Simulation summary

r²SCAN predicts that a (112)-oriented surface of orthorhombic TiW₂Re (space group Immm) has a surface formation energy of 3.24 J/m^2.
r²SCAN gives monoclinic Tl₂HfTe₃ (space group P2₁/m) (remark: another defect is cheaper) a ΔE for the lowest-energy site swap of two unlike atoms of 1.70 eV.
r²SCAN predicts that a (213̄0)-oriented surface of hexagonal Ta₂Cr₃Si (space group P6₃/mmc) (spin polarisation off) has a vacuum work function of 4.06 eV.
the study of a defect (r2SCAN, against HSE06's band edges) predicts that Cu-site Ni in cubic copper vanadium telluride (Cu₃VTe₄) (space group P4̄3m) has a defect formation energy at mid-gap under the most favorable growth conditions of 0.30 eV.
RPBE predicts that the (510) surface of Sc5O2 (space group C2/c) has a RPBE-calculated carbon adsorption energy ΔE_C* of 0.13 eV.
r²SCAN gives cubic Fe₂MoAl (space group Fm3̄m) a formation energy from the elements of -0.11 eV atom⁻¹.
HSE06 gives ZrW2O8 (space group P213) a calculated minimum direct energy gap of 5.33 eV, a calculated band-gap energy (incl. SOC) of 5.23 eV, a mass per unit volume of 5.01 g/cm³ and a formation energy with respect to competing phases of 10 meV/atom. As measured, ZrW2O8 (P213) has a band gap of 4.0 eV, an optical gap of 4.0 eV (at an unstated temperature) and a density of 5.072 g/cm³.
r2SCAN+rVV10 predicts that wurtz-stannite AgCd₂GaS₄ has a flatness of the Wulff construction of 1, a dominant facet family's share of the equilibrium crystal shape (ECS) area of 43 %, a weighted surface energy γ̄ (Wulff shape) of 0.561 J/m^2 and an energy of formation for a particle 5 nanometres in size of -0.596 eV atom⁻¹.
r²SCAN predicts that CaMg2Ga4 (space group C2/c) has a mass per unit volume of 4.20 g/cm³, a formation energy with respect to competing phases of 38 meV/atom, an energy of cohesion of 2.73 eV atom⁻¹ and a density of states at the Fermi level of 0.32 per eV per atom.
r²SCAN predicts that trigonal MgNb₂Ru₃ (space group P3̄m1) has a mass per unit volume of 9.27 g/cm³, a formation energy with respect to competing phases of -53 meV/atom, an energy of cohesion of 5.98 eV atom⁻¹ and a density of states at the Fermi level of 0.17 per eV per atom.
DD-RSH-CAM with spin-orbit coupling predicts that monoclinic Cd₂UO₅ (space group C2/c) has a calculated DD-RSH-CAM direct–fundamental gap difference Eg,dir − Eg of 0.00 eV.
r²SCAN predicts that the (001) surface of Ca4GeN4 (space group P21/c) has an IP of 2.30 eV.